First-principles data

PBEsol gives ordered CdSe0.5Te0.5(11-20) surface (space group P3m1) (6.6-Å-thick slab) an electron affinity χ of 3.84 eV.
PBE gives 4H-Ba0.5Sr0.5MnO3 (remark: not the ground state) a cell volume per atom of 12.7 Å3/atom.
RPBE predicts that ordered InTe0.75S0.25 (space group Pm) (remark: doubtful: it includes the strain energy of another functional's geometry) has a ΔEf of -0.37 eV/atom.
LDA gives the (010) surface of ZrP2 (space group Pnma) (5.2 Å film) (remark: doubtful: it includes the strain energy of another functional's geometry) a surface energy σ of 1.60 J/m^2.
PBE+D3 predicts that a neutral Al antisite on the As site in CuAu-ordered In0.5Al0.5As (supercell size: 32 atoms) (remark: doubtful) has a cell spin magnetic moment of 0.136 μB and a largest on-site spin moment of 0.011 μB.
PBE gives intermetallic Sr7Mg (space group P-6m2) a ΔEf of 0.04 eV/atom.
MACE-MPA-0 (machine-learned potential) predicts that the strontium titanium ruthenium oxide Sr2TiRuO6 (space group I4/m) has a cell volume per atom of 12.5 Å3/atom.
r2SCAN gives Ca3Cu2O4Cl2(101) surface (space group I4/mmm) (7.6-Å-thick slab) a density of states within about 0.2 eV of the Fermi energy of 0.367 states/eV per atom.
PBE0@PBE predicts that the (010) surface of MgBe3O4 (space group Cm) (4.3 Å film) has a theoretical electronic band gap of 5.99 eV.
SevenNet-l3i5 (machine-learned potential) predicts that FePb2TaO6 (space group Fm-3m) has a cell volume per atom of 13.2 Å3/atom.
PBEsol gives the gadolinium nitride GdN (space group Fm-3m) a density of states within about 0.2 eV of the Fermi energy of 0.058 states/eV per atom, a spin polarization around the Fermi energy of 72.47 % and a largest on-site spin moment of 6.810 μB. When GdN (Fm-3m) is measured, the ordered moment is 7 μB (film, 79.4 nm, for Gd, SQUID saturation magnetisation).
PBE gives a (11-20) slab of lithium antimonide Li3Sb (space group P63/mmc) (4.6-Å-thick slab) an ionization energy of 3.21 eV. Experiment gives Li3Sb (α, Na3As type, P63/mmc) an ionisation energy of 3.9 eV (photoemissive threshold).